DFT results

compound  space group  system  method  remark  result  measured
MgSc5Se6  C2/m  (010) surface, 17.2 Å film  GAM  -  DOS within ~0.2 eV of EF 0.607 states/eV per atom  -
Ti4Nb3Pt2  P-3m1  -  r2SCAN-L  -  DOS within ~0.2 eV of EF 0.609 states/eV per atom  -
ScIn2N3  P3m1  (11-20) surface, 5.2 Å film  hybrid DFT (HSE06)  -  calculated band gap 1.6 eV  -
CdHgTe2  P21/c, #14  freestanding sheet, layer count 3  HSE12  -  calculated direct band gap 1.668 eV  -
ZrTi2Al5  I4/mmm  Ge substituting for Al (next to 8 Al and 4 Zr), 1 in 25  BEEF-vdW  doubtful: it includes the strain energy of another functional's geometry  substitution energy E_sub 0.2 eV  -
N4Ta3Ti5  P4mm, #99  tungsten substituting for titanium (WTi) (site 1 of 5), 1 out of 20  BEEF-vdW  -  substitution energy E_sub 0.3 eV  -
(100)-oriented Ag2BaBi2 surface  P4/nmm, #129  9.9 Å thick layer  HSE12s  -  calculated band gap 0.0 eV  -
AlCu2Ti  Fm-3m, #225  vanadium substituting for titanium, 1 out of 8  DFT (PBEsol)  -  DOS within ~0.4 eV of EF 0.521 states/eV per atom; spin polarisation in the vicinity of the Fermi level 11.44 %; total magnetic moment per cell 0.943 μ_B; highest spin magnetic moment among all atomic sites 0.971 μ_B  -
Hf4InN2Zn  P-6m2, #187  -  HSEsol  -  DOS within ~0.4 eV of EF 0.260 states/eV per atom  -
Hf2TiSiO8  I-4m2  Sb substituting for Ti, 1 in 4  DFT (PBEsol)  -  total magnetic moment per cell 1 μ_B; highest spin magnetic moment among all atomic sites 0.135 μ_B  -
Ag2AsBa8P  C2/m, #12  -  DFT (PBEsol)  -  volume per atom 49 Å³/atom  -
In2NNi6  Fm-3m, #225  -  r2SCAN+rVV10  doubtful: the average over energy may be far from the value at the Fermi level itself, and can even change the other way  DOS within ~0.4 eV of EF 0.575 states/eV per atom  -
(100)-oriented GeHfMo surface  Pnma, #62  10.4 Å thick layer  BEEF-vdW  doubtful: it includes the strain energy of another functional's geometry  surface energy σ 2.8 J/m²  -
LiPdScSn  F-43m, #216  neutral scandium vacancy (VSc), 32-atom supercell  DFT (r2SCAN)  -  calculated width of the largest electronic gap close to EF 0.297 eV; calculated electronic gap between occupied and empty levels 0.000 eV  -
Ge4Mo3Si4Ta  Pm, #6  gallium substituting for silicon (GaSi) (next to 3 Ge, 3 Mo, 2 Si and 2 Ta), 1 out of 8  DFT (r2SCAN)  -  lattice parameter a 6.265 Å; unit-cell edge length b 3.391 Å; c-axis lattice parameter 8.625 Å; doped-site bond distance d_avg, averaged over the 10 nearest neighbours 2.763 Å; atomic volume change ΔΩ/Ω0 0.760 %  -
Co5NiAgCu  P2  neutral Ag vacancy, 32-atom cell, from the pure elements  MACE-MPA-0 (machine-learned potential)  -  defect formation enthalpy ΔHf 0.4 eV  -
(11-20)-oriented HfN3NbTi surface  P3m1, #156  7.7 Å thick layer  BLYP  -  DOS within ~0.2 eV of EF 0.502 states/eV per atom  -
(100)-oriented GeHgK2Se4 surface  I-42m, #121  7.9 Å thick layer  HISS  -  conduction band minimum below the vacuum level 3.1 eV  -
Ba3Se3SrTe  Immm, #71  -  DFT (r2SCAN)  -  volume per atom 37 Å³/atom  -
(100)-oriented Cd2HgTe3 surface  Pmn21, #31  4.6 Å thick layer  r2SCAN+rVV10  -  conduction band minimum below the vacuum level 3.4 eV  -
CaSnO3  Pnma  P substituting for O (next to 2 Ca and 2 Sn), 1 in 24  MS1  doubtful: it includes the strain energy of another functional's geometry  substitution energy E_sub 6.8 eV  -
AuPd6Pt  P4/mmm, #123  copper substituting for platinum (CuPt), 1 out of 4  DFT (PBEsol)  -  DOS within ~0.4 eV of EF 1.479 states/eV per atom  -
(100)-oriented PdTa8 surface  I4/mmm, #139  19.3 Å thick layer  HISS  -  calculated band gap 0.0 eV  -
Ce2Fe2O3S2  I4/mmm, #139  -  DFT (r2SCAN)  -  net magnetization 1.0 Bohr magnetons per atom  -
NaAuSe2  P21/c  (100) surface, 13.6 Å film  r2SCAN+SOC  doubtful: it includes the strain energy of another functional's geometry  surface energy σ 0.3 J/m²  -
Hg5Te8Zn3  P1, #1  neutral antisite zinc on the tellurium sublattice (ZnTe) (site 4 of 8), 32-atom supercell, referenced to the pure elements  GAM  doubtful: it includes the strain energy of another functional's geometry  defect formation enthalpy ΔHf 2.0 eV  -
(010)-oriented AsAuTe surface  Cm, #8  4.0 Å thick layer  DFT (r2SCAN)  -  DOS within ~0.2 eV of EF 0.433 states/eV per atom  -
RuAl2  I4/mmm  (101) surface, 14.6 Å film  DFT (PBEsol)  -  work function 4.3 eV  -
HfTi3V2Si4Ge2  Pmm2  -  DFT (PBEsol)  -  bulk modulus K 145 GPa  -
O3Te  R-3c, #167  yttrium substituting for tellurium (YTe), 1 out of 8  r2SCAN-L  -  calculated width of the largest electronic gap close to EF 1.295 eV; calculated electronic gap between occupied and empty levels 0.000 eV  undoped O3Te (VF3-type rhombohedral (phase I, beta-O3Te), R-3c): band gap = 3.25 eV (powder)
(11-20)-oriented CuLaRhZn surface  R3m, #160  6.4 Å thick layer  DFT (r2SCAN)  -  calculated band gap 0.0 eV  -
D024 TiPt3  P63/mmc  In substituting for Ti (site 1 of 2), 1 in 8  DFT (PBEsol)  -  substitution energy E_sub 2.4 eV  -